First-principles data

## Ni2PtMn in Pmmm, #47
GGA-PBEsol results
crystallographic density D_x: 12.61 g cm⁻³
average distance from each atom to its closest neighbor: 2.510 Å
cell parameter a: 2.660 Å
cell parameter along the b axis: 3.479 Å
unit-cell edge length c: 5.228 Å
mean bond length between the Ni site and its 12 nearest neighbours: 2.580 Å

## Rb2Zn3Cd5P2As4 in Fmm2
r²SCAN-L results
remark: doubtful: it includes the strain energy of another functional's geometry
ΔH_f: -0.29 eV/atom

## ZrTaSnS6 in Cm, #8
HSEsol results
density of states within about 0.2 eV of the Fermi energy: 0.201 states/eV per atom

## MgLi2TiS4 in I-42m
GGA-PBEsol results
ΔH_f: -1.31 eV/atom

## Al2SSe2 in I4_1md, #109, uniaxial strain ∥ [110]: -3.6%, transverse dimensions constant
PBE0 results
computed bandgap: 4.13 eV

## Fe3Ni in Cmmm
PBEsol+DMFT results
largest screened d-shell local moment in the paramagnetic phase: 2.048 Bohr magnetons
maximum instantaneous local moment of a d shell: 2.486 Bohr magnetons

## Ti5CrMn6 in Immm, #71, 5 GPa
GGA-PBEsol results
average volume per atom: 12.0 Å³/atom

## Ru3Ge in Fm-3m, #225
GGA-PBEsol results
average volume per atom: 13.7 Å³/atom

## CoGeO3 in R32
HSE06 results
maximum spin magnetic moment on a single atom: 2.655 Bohr magnetons
measured: CoGeO3 (C2/c): ordered moment 2.86 μB (single crystal, for Co, 3 K, single-crystal neutron diffraction)

## ordered Hg0.25Zn0.75Se0.5Te0.5 in Pmm2, #25
GGA-PBEsol results
remark: doubtful: the gap is so narrow that the bands may be inverted
harmonic average of the effective mass of holes over crystal directions: 0.084 mₑ

## SnPtO4 in Cmmm, #65, biaxially strained by +1.5% in the (100) plane
r²SCAN results
strain energy: 9.252 meV per atom
half-trace of the in-plane stress tensor (compression negative): 8.289 GPa

## Sn3PbTe4 in Pm-3m, #221
LDA results
computed bandgap: 0.00 eV

## MnAu2 in I4/mmm, #139
GGA-PBEsol results
bulk modulus B_0: 155 GPa

## TiMo6 in Fmmm, #69
HSE06 results
average volume per atom: 15.5 Å³/atom

## Mn3Fe3Ga2 in Pmmm, #47
r²SCAN results
computed bandgap: 0.00 eV

## RuCoSi in P4/nmm, #129, biaxially strained by +3% in the (001) plane, cell otherwise fixed
GGA-PBEsol results
net magnetization: 0.35 μ_B/atom

## FeNiAl2 in P4/mmm
SevenNet-0 (machine-learned potential) results
remark: without LO-TO splitting
highest optical phonon frequency at Γ: 344 cm-1

## C4H8N10O8 in P-1, +1.6% biaxial strain in the (010) plane
HSE06+D3(BJ) results
computed E_g^dir: 3.812 eV

## PtAl4Ga in P4/mmm, #123, in the unit cell of PtAl4Si
GGA-PBEsol results
density of states within about 0.2 eV of the Fermi energy: 0.277 states/eV per atom

## CsBaP in P4/nmm, #129
LDA results
lowest ω_opt(Γ) (< 0 if imaginary): 26.66 cm-1

## MgHf2Ni9 in P4/mmm, #123
GGA-PBEsol results
ΔH_f: -0.39 eV/atom

## thallium cobalt trichloride in P6_3/mmc, #194, ↑↑ spin arrangement
AM05 results
average volume per atom: 23.6 Å³/atom

## copper(II) metaarsenite in P4_2/mbc, #135
PBE0 results
maximum spin magnetic moment on a single atom: 0.742 Bohr magnetons

## CoSc2O in R-3m, -3% uniaxial strain along [0001], other dimensions held
PBEsol+DMFT results
largest screened d-shell local moment in the paramagnetic phase: 0.223 Bohr magnetons
maximum instantaneous local moment of a d shell: 1.413 Bohr magnetons
quasiparticle mass enhancement: 1.253